r2SCAN meta-GGA gives Au₂PdMn₆ (space group Immm, no. 71) a calculated density of 9.97 g/cc, a ΔE vs. competing phases of 8 meV per atom, an E_coh per atom of 3.71 eV/atom and a DOS(E_F) of 0.49 per eV per atom.

r2SCAN meta-GGA gives Re₃MoHf₂ (space group Amm2, no. 38) a total magnetic moment per atom of 0.00 μB per atom.

r2SCAN meta-GGA gives BiPd (space group C2/m, no. 12) an average volume per atom of 22.4 A^3/atom. As measured, BiPd (P63/mmc) has a volume of 22.04 Å³/atom (diffraction).

r2SCAN+rVV10 predicts that Bi₂AgRb₄Cs (space group R-3m, no. 166) has a formation enthalpy of -0.46 eV/atom.

r2SCAN+U+rVV10 gives MnCs₂F₅ (space group C2, no. 5) an average volume per atom of 18.4 A^3/atom.

r2SCAN+rVV10 gives Tl2HgBr4 (space group Pbam) a calculated density of 6.70 g/cc and an E_coh per atom of 2.39 eV/atom.

r2SCAN meta-GGA gives PuAsSe (space group P4/nmm, no. 129) a formation enthalpy of -1.48 eV/atom.

DFT (PBE) predicts that GaMoRu₂ (space group Fm-3m, no. 225) has a total magnetic moment per atom of 0.00 μB per atom.

r2SCAN+U gives V₂O₃ (space group Ibca, no. 73) a calculated density of 4.78 g/cc and a ΔE vs. competing phases of -45 meV per atom. In experiments on V2O3 (corundum, R-3c), the density is 4.87 g/cm³ (given as specific gravity).

r2SCAN meta-GGA gives La2Co5 (space group R-3m) a maximum local magnetic moment of 1.86 μ_B, a saturation magnetization of 0.17 T, a modulus of the electron spin polarization P(E_F) of 24 % and a magnetic energy difference ΔE = E_other − E_FM (lowest-energy other order) of -33 meV per magnetic atom.

r2SCAN meta-GGA gives PbCu₄Ho (space group F-43m, no. 216) (remark: 4f moments left out) a total magnetic moment per atom of 0.00 μB per atom.

r2SCAN+rVV10 predicts that Pb3O2(SO4) (space group P21/m) has an average volume per atom of 16.5 A^3/atom. As measured, it has a volume of 16.23 Å³/atom (diffraction).